Computed values

ZrNi₂Si₂ (#129), (1 0 0) face, thickness t = 7.6 Å
functional: HSE06
calculated band gap E_g: 0.00 eV

Ir₂₁AlCd₂ (#71)
functional: LDA+SOC
calculated band gap E_g: 0.00 eV

Ba₂Se₃ (#2), (0 1 0) face, thickness t = 9.8 Å
functional: HISS
calculated band gap E_g: 2.91 eV

corundum-type Ti2O3 (R-3c), (11-20) surface, 7.6 Å film
functional: HSE06
calculated band gap E_g: 0.88 eV
lab value: bulk Ti2O3 (corundum, R-3c): band gap = 0.2 eV (298 K)

CaRh₂Ge₂ (#129)
functional: HSE06
calculated band gap E_g: 0.00 eV

Y₂Ge₃ (#71), (0 0 1) face, thickness t = 4.2 Å
functional: HSE06
calculated band gap E_g: 0.00 eV

InAsO4 (I41/amd), (110) surface, 9.7 Å film
functional: HSE06
calculated band gap E_g: 3.65 eV

CsCrTe₂ (#166), (112̄0) face, thickness t = 6.2 Å
functional: HSEsol
calculated band gap E_g: 0.00 eV

Sr2Pd (I4/mcm), (101) surface, 10.1 Å film
functional: PBEsol
calculated band gap E_g: 0.00 eV

Ti4Ru (R-3m), (10-10) surface, 8.9 Å film
functional: HSE06
calculated band gap E_g: 0.00 eV

TiNbV (#129), (1 1 0) face, thickness t = 4.5 Å
functional: LDA
calculated band gap E_g: 0.00 eV

Be₃ZnTe₄ (#215)
functional: PBEsol
calculated band gap E_g: 1.80 eV

HfNbTi₂C₄ (#2)
functional: r²SCAN+SOC
calculated band gap E_g: 0.00 eV

Au₅Al (#189), (101̄0) face, thickness t = 8.6 Å
functional: PBEsol
calculated band gap E_g: 0.00 eV

Mn₂NiO₈ (#147)
functional: LDA
calculated band gap E_g: 0.23 eV

Pb₄SnTe₅ (#71)
functional: HSE06
calculated band gap E_g: 0.90 eV
lab value: Pb0.8Sn0.2Te (alloy, Fm-3m): band gap = 0.21 eV (300 K, p-type, electrolyte contact, near-surface region, capacitance-voltage extrapolation)

hcp cobalt metal, (0001) face, thickness t = 13.9 Å
functional: HSE06
calculated band gap E_g: 0.00 eV
lab value: bulk Co (P63/mmc): band gap = 0 eV (a metal, no gap)

PtAg₅ (#189), (101̄0) face, thickness t = 17.0 Å
functional: HSE12s
calculated band gap E_g: 0.00 eV

Mg₃Au₂In (#123), (1 1 0) face, thickness t = 9.4 Å
functional: HSE06
calculated band gap E_g: 0.00 eV

lanthanum fluoride sulfide (#187)
functional: HSE06
calculated band gap E_g: 2.55 eV
lab value: LaSF (P4/nmm): band gap = 2.71 eV (powder, diffuse reflectance)

Rb₂GeClIBr₂ (#71)
functional: HSE06
calculated band gap E_g: 1.45 eV

BaCa₆ (#148), (101̄0) face, thickness t = 9.5 Å
functional: PBEsol
calculated band gap E_g: 0.00 eV

YZrB₄ (#191), (112̄0) face, thickness t = 9.6 Å
functional: HSE06
calculated band gap E_g: 0.00 eV

V₈Ir (#139), (1 1 0) face, thickness t = 18.8 Å
functional: HSE06
calculated band gap E_g: 0.00 eV

MgRu₂Al₃ (#123), (1 0 1) face, thickness t = 11.7 Å
functional: HISS
calculated band gap E_g: 0.00 eV

V₂MnPd₈ (#12)
functional: r2SCAN
calculated band gap E_g: 0.00 eV

antifluorite magnesium methanide, (1 1 1) face, thickness t = 9.4 Å
functional: HSE12s
calculated band gap E_g: 1.18 eV

Hf₂AuSi₂ (#127)
functional: LDA
calculated band gap E_g: 0.00 eV

YTlSeTe (#187)
functional: mBEEF
calculated band gap E_g: 1.38 eV

Fe3Ni5 (Cmmm)
functional: optPBE-vdW
calculated band gap E_g: 0.00 eV

YZn₂Ga₂ (#139), (1 0 0) face, thickness t = 10.1 Å
functional: HSE06
calculated band gap E_g: 0.00 eV

CsO₄I (#141)
functional: HSE06
calculated band gap E_g: 4.74 eV